compound & symmetry & system & functional & remark & calculated energy gap [eV] & experiment \\
\hline
TaS (tantalum sulfide) & P6$_3$/mmc, no. 194 & - & r2SCAN+SOC & - & 0.00 & - \\
Ge$_2$In$_2$S$_5$ & P$\bar{3}$m1, no. 164 & - & LAK & - & 0.00 & - \\
intermetallic CrMoPd$_8$ & P4/m, no. 83 & - & r2SCAN meta-GGA & not the ground state & 0.00 & - \\
ordered Zr$_{0.5}$Ti$_{0.5}$Se$_2$ & P2/m, no. 10 & uniaxial strain ∥ [010]: -3%, transverse dimensions constant & optB88-vdW & - & 0.00 & - \\
CaNiZnSi2 & I-4m2 & - & MS-B86bl & - & 0.00 & - \\
Co$_3$Si (cobalt silicide) & P6$_3$/mmc, no. 194 & -1.2% uniaxial deformation along [0001] & HSE06 hybrid DFT & - & 0.00 & unstrained Co3Si (phase not stated): band gap 0 eV (metallic, no gap) \\
Y$_2$ScCu$_3$O$_6$ (yttrium scandium copper oxide) & C2/m, no. 12 & - & evGW@r2SCAN & - & 4.23 & - \\
YNbO4 & P2/c & on the lattice of InNbO4 & evGW0@r2SCAN & - & 5.61 & YNbO4 (C2/c): optical gap 4.4 eV (at an unstated temperature, from Tauc plots of transmittance, on a single crystal) \\
Sr$_4$Te$_3$ (strontium telluride) & R$\bar{3}$m, no. 166 & -2% uniaxial deformation along [11$\bar{2}$0] & r2SCAN meta-GGA & - & 0.00 & - \\
Sc2TiZn & P4/mmm & - & HSE06 hybrid DFT & - & 0.00 & - \\
CoCuCrS$_4$ (cobalt copper chromium sulfide) & P222, no. 16 & - & HSE06 hybrid DFT & doubtful & 0.28 & - \\
TlSrBaRbI$_6$ & R3, no. 146 & - & vdW-DF2 & - & 3.53 & - \\